When FeSrO2 (#123) is calculated with PBEsol, the a is 3.842 Å, the length of lattice vector c is 3.484 Å, the mass density is 5.667 g cm⁻³, the mean nearest-neighbour (NN) spacing is 2.089 Å and the average distance between Sr and its 8 nearest neighbours is 2.593 Å. When it is measured, a = 3.991, c = 3.475 Å (diffraction).

We ran PBE+D3(BJ) on a two-dimensional structure of SnSeTe (parallel bilayer, Te-on-Sn stacking) and found that its a is 3.926 Å, its mean nearest-neighbour (NN) spacing is 2.824 Å, its height difference Δz between the highest and lowest atoms is 9.799 Å and its center-to-center interlayer distance is 6.340 Å.

We ran PBE+D3(BJ) on a two-dimensional structure of molybdenum diselenide (bilayer, parallel stacking, Se over Se) and found that its a is 3.277 Å, its mean nearest-neighbour (NN) spacing is 2.528 Å, its height difference Δz between the highest and lowest atoms is 10.36 Å and its center-to-center interlayer distance is 7.007 Å.

When a two-dimensional structure of gallium(II) telluride (180°-twisted bilayer with Te in the hollow position) is calculated with PBE+D3(BJ), the a is 4.083 Å, the mean nearest-neighbour (NN) spacing is 2.562 Å, the height difference Δz between the highest and lowest atoms is 13.21 Å and the center-to-center interlayer distance is 8.210 Å.

When a sheet of In2Te3 (two layers, parallel, Te over Te) is calculated with PBE+D3(BJ), the a is 4.194 Å, the mean nearest-neighbour (NN) spacing is 2.923 Å, the height difference Δz between the highest and lowest atoms is 17.84 Å and the center-to-center interlayer distance is 10.80 Å.

We ran PBEsol on In3AlAs4 (Cm) and found that its a is 14.02 Å, its unit-cell parameter b is 4.234 Å, its length of lattice vector c is 7.325 Å, its mass density is 5.204 g cm⁻³, its mean nearest-neighbour (NN) spacing is 2.544 Å and its cell angle beta (conventional cell) is 100.0 deg.

When a sheet of TaS2 (two layers, turned 180°, S over S) is calculated with r2SCAN+D3(BJ), the a is 3.368 Å, the mean nearest-neighbour (NN) spacing is 2.466 Å, the height difference Δz between the highest and lowest atoms is 9.503 Å and the center-to-center interlayer distance is 6.466 Å.

When a two-dimensional structure of Al2GeI2 (double layer, interlayer rotation 180°, I–I eclipsed across the interface) is calculated with PBE+D3(BJ), the a is 3.873 Å, the mean nearest-neighbour (NN) spacing is 2.742 Å, the height difference Δz between the highest and lowest atoms is 17.06 Å and the center-to-center interlayer distance is 10.56 Å.